DFT results

In experiments on BaSn3 (P63/mmc), a = 7.254 Å (hexagonal, single crystal, X-ray diffraction).
Q: What does PBEsol give for BaSn3 (P63/mmc)?
A: The cell length a is 7.229 Å, the lattice parameter c is 5.390 Å, the mass per unit volume is 6.718 g/cm3, the mean nearest-neighbour (NN) spacing is 3.210 Å and the shortest nearest-neighbor distance is 3.078 Å.

Q: What does PBEsol give for a substitutional Ag impurity at the Pt site (Ag_{Pt}) in L12 TiPt3 (on 1 of 24 sublattice sites)?
A: The cell length a is 3.902 Å, the doped-site bond distance d_avg, averaged over the 12 nearest neighbours is 2.778 Å and the atomic volume change ΔΩ/Ω_0 is 0.328 %.

Q: What does PBEsol give for Cd4SSe3 (R3m)?
A: The cell length a is 4.259 Å and the lattice parameter c is 41.77 Å.

Q: What does r2SCAN give for CaPd2As2 (P4/mmm)?
A: The cell length a is 4.205 Å, the lattice parameter c is 5.434 Å, the mass per unit volume is 6.960 g/cm3, the mean nearest-neighbour (NN) spacing is 2.683 Å and the average distance from Ca to its 16 nearest neighbors is 3.334 Å.

In the lab, SnF4 (I4/mmm) shows a = 4.048, c = 7.93 Å (SnF4 type) and a density of 4.78 g/cm³ (tetragonal).
Task: estimate the r2SCAN+D3(BJ) result for SnF4 (I4/mmm).
Answer: cell length a 4.072 Å, lattice parameter c 7.702 Å, mass per unit volume 5.062 g/cm3, mean nearest-neighbour (NN) spacing 1.954 Å and mean layer spacing 3.851 Å

Q: What does PBEsol give for a substitutional F impurity at the O site (F_{O}) in Y2BiO2 (I4/mmm) (1 in every 10, with -0.75% equibiaxial strain parallel to (001) in the ordered crystal's frame)?
A: The cell length a is 3.808 Å, the lattice parameter c is 13.20 Å, the doped-site bond distance d_avg, averaged over the 4 nearest neighbours is 2.324 Å and the atomic volume change ΔΩ/Ω_0 is -1.602 %.

Q: What does LDA give for a substitutional P impurity at the As site (P_{As}) in wurtzite AlAs (on 1 of 18 sublattice sites)?
A: The cell length a is 3.974 Å, the lattice parameter c is 6.535 Å, the doped-site bond distance d_avg, averaged over the 4 nearest neighbours is 2.379 Å and the atomic volume change ΔΩ/Ω_0 is -0.604 %.

Task: estimate the r2SCAN result for a substitutional As impurity at the P site (As_{P}) (site 2 of 6) in InGaP2 (Cm) (on 1 of 18 sublattice sites).
Answer: cell length a 13.53 Å, unit cell dimension b 3.996 Å, lattice parameter c 11.46 Å, doped-site bond distance d_avg, averaged over the 4 nearest neighbours 2.452 Å and atomic volume change ΔΩ/Ω_0 0.679 %